Calculated properties

Al7AuSr2 in No. 99, neutral Au self-interstitial (Au_i), 40-atom simulation cell by r²SCAN -> maximum host-atom displacement 1.098 Å
CoAuS2 in No. 166 by SevenNet-0 (machine-learned potential) -> lowest optical-branch frequency at the BZ center (negative for an imaginary mode) 63.02 cm-1
PdMn2Sc3Ge3 in No. 38 by r²SCAN (remark: not the ground state; doubtful) -> Voigt–Reuss–Hill shear modulus 63.12 GPa, VRH-averaged elastic modulus E 156.8 GPa, Hill-averaged Poisson ratio 0.242, polycrystalline P-wave velocity 5.537 km s⁻¹, S-wave velocity of the polycrystalline material 3.231 km s⁻¹, Debye temperature ΘD from the average sound velocity 412.0 K
PdK2S2 in No. 71, Sb incorporated on the Pd sublattice (SbPd), sublattice concentration 1/7 by r²SCAN+rVV10 -> M_tot per cell 1 Bohr magnetons, maximum site-projected spin moment 0.234 Bohr magnetons
Ga3N2P in Cmc21 by r²SCAN+D4 -> E_form -0.5 eV/atom
Ti2Pt2InBi in Fdd2, Ag substituting for Pt, 1 in 8 by LDA (remark: doubtful: the moment doesn't fit the electron count, so bands are partly filled on this k-mesh) -> M_tot per cell 0.580 Bohr magnetons, maximum site-projected spin moment 0.223 Bohr magnetons
PtSeTe in No. 12, neutral Te on the Se site (TeSe) (site 2 of 2), 36-atom simulation cell by r²SCAN+D3(BJ) -> mean outward relaxation of the nearest neighbours around the defect 0.024 Å, maximum host-atom displacement 0.059 Å
NbSrO3 in No. 167, neutral Nb vacancy defect (VNb), 40-atom simulation cell, with respect to the elemental phases by HSE06 (remark: doubtful: it includes the strain energy of another functional's geometry) -> energy of formation 0.8 eV
AgTi2 in No. 139 by HSE06 (remark: doubtful: it includes the strain energy of another functional's geometry) -> E_form 0.0 eV/atom [measured: formation enthalpy -6.901 kJ/mol (powder, direct synthesis calorimetry)]
ordered Mg0.25Zn0.5Cd0.25O in No. 47 by MS-B86bl -> cell volume per atom 11 Å^3/atom
IrSr2Ba2S6 in No. 155 by LAK -> E_mix (ref. Ba4IrS6 and Sr4IrS6, both R-3c) 17.75 meV atom⁻¹
PtLaI in No. 164, 2D form, layer number N = 1 by PET-MAD-S 1.6+D3(BJ) (machine-learned potential) -> energy of cleavage 0.3 J/m²
RhAsP in No. 4 by HSE06 -> calculated Eg^dir 0.933 eV
Pt2SrBa3O9 in No. 164, K incorporated on the Ba sublattice (KBa) (9-fold site), sublattice concentration 1/6 by r²SCAN -> ΔE_sub 4.2 eV
ZrAu3Al2 in P63/mmc, In substituting for Au (11-fold site), 1 in 18 by MACE-MPA-0 (machine-learned potential) -> ΔE_sub 1.1 eV
GaCu2Ti3 in No. 123, Hg incorporated on the Ga sublattice (HgGa), sublattice concentration 1/4 by PBEsol -> ΔE_sub 1.2 eV